Simulation summary

compound & symmetry & system & theory & remark & result & experiment \\
\hline
monoclinic WRe$_{2}$SnTe$_{8}$ & Pm, No. 6 & at 8 GPa & r2SCAN meta-GGA & - & average DOS within approximately ±0.4 eV of the Fermi level 0.483 states/eV per atom & - \\
Cu2MnGaTe4 & I-4, #82 & +1.6% biaxial strain in the (001) plane & DFT (PBEsol) & - & average DOS within approximately ±0.2 eV of the Fermi level 0.308 states/eV per atom; spin polarisation in the vicinity of the Fermi level 98.67 %; highest spin magnetic moment among all atomic sites 3.789 μ_B; E$_{strained}$ − E$_{unstrained}$ 1.851 meV atom⁻¹; average in-plane stress (tensile positive) 0.694 GPa & - \\
orthorhombic HfTaNbN$_{3}$ & Imm2, No. 44 & [001] axis strained uniaxially by +3.6% & DFT (PBE) & - & unit-cell edge length a 3.091 Å; unit-cell parameter b 4.402 Å; cell parameter along the c axis 9.986 Å; theoretical density 12.08 g cm⁻³; average nearest-neighbor distance 2.201 Å; shortest N–neighbor distance in the first coordination shell 2.179 Å & - \\
baddeleyite-type titanium(IV) oxide & - & (001)-plane biaxial strain: -1.6% & DFT (PBEsol) & - & computed VBM–CBM gap 2.2 eV & unstrained TiO2 (phase not stated): band gap = 3.0 eV (298 K) \\
trigonal La$_{2}$YLuO$_{6}$ & P3m1, No. 156 & - & SevenNet-0 (machine-learned potential) & - & ΔE$_{f}$ -3.5 eV/atom & - \\
orthorhombic FeCoPdAu & Pmmm, No. 47 & fixed FeCoPdNi cell & DFT (PBEsol) & - & average DOS within approximately ±0.2 eV of the Fermi level 0.783 states/eV per atom; average Fermi velocity 3.539 10⁵ m/s; spin polarisation in the vicinity of the Fermi level -66.30 %; highest spin magnetic moment among all atomic sites 2.759 μ_B & - \\
monoclinic Ti$_{5}$SnN$_{6}$ & C2/m, No. 12 & (001)-plane biaxial strain: +4.5% & PET-MAD-S 1.6 (machine-learned potential) & - & volume per atom 11 Å3/atom & - \\
cubic carbon & Fd$\bar{3}$m, No. 227 & at 1.5 GPa & DFT (PBEsol) & - & static dielectric constant 6 & C (diamond, Fd-3m) at ambient pressure: static permittivity = 5.5 (298 K) \\
CuGaCl4 & P2/m & - & PBE+D3(BJ) & - & ΔE$_{f}$ -0.9 eV/atom & - \\
rhombohedral lithium gallium disulfide & R3m, No. 160 & - & revPBE+D3(BJ) & - & volume per atom 19 Å3/atom & LiGaS2 (Pna21): volume = 19.90 Å³/atom (diffraction) \\
tetragonal PbSrHfSnO$_{6}$ & P4/mmm, No. 123 & - & HSE06@PBE & - & computed direct band gap 4.140 eV & - \\
monoclinic Fe$_{7}$Co$_{5}$Ni$_{2}$ & P2/m, No. 10 & +2% [001] uniaxial strain, lateral dimensions fixed & EAM (force field) & - & E$_{strained}$ − E$_{unstrained}$ 3.197 meV atom⁻¹; σ$_{uniaxial}$ (tensile > 0) 4.425 GPa & - \\
orthorhombic ordered GaP$_{0.75}$As$_{0.25}$ & Amm2, No. 38 & - & DFT-LDA & - & theoretical density 4.596 g cm⁻³; average nearest-neighbor distance 2.344 Å; unit-cell edge length a 3.849 Å; unit-cell parameter b 7.700 Å; cell parameter along the c axis 10.89 Å; avg. NN distance at the Ga site (4 neighbors) 2.358 Å & - \\
B2 MgAg & - & - & DFT (PBEsol) & - & elastic tensor component C$_{44}$ 56.43 GPa; Poisson's ratio (Voigt–Reuss–Hill average) 0.318; polycrystalline longitudinal elastic wave velocity v$_{l}$ 4.289 km/s; transverse acoustic velocity v$_{T}$ in polycrystalline form 2.216 km/s; Debye temperature Θ$_{D}$ from the average sound velocity 283.7 K & C44 = 48 GPa (B2, single crystal, 298 K) \\
trigonal Ni$_{7}$Ge$_{2}$Si$_{2}$ & P3m1, No. 156 & at 8 GPa & DFT (PBEsol) & - & average DOS within approximately ±0.4 eV of the Fermi level 0.487 states/eV per atom & - \\
rhombohedral HfWTi$_{3}$C$_{5}$ & R3m, No. 160 & - & PET-OMat-S (machine-learned potential) & without LO-TO splitting & ω$_{max}$(Γ) 701 1/cm & - \\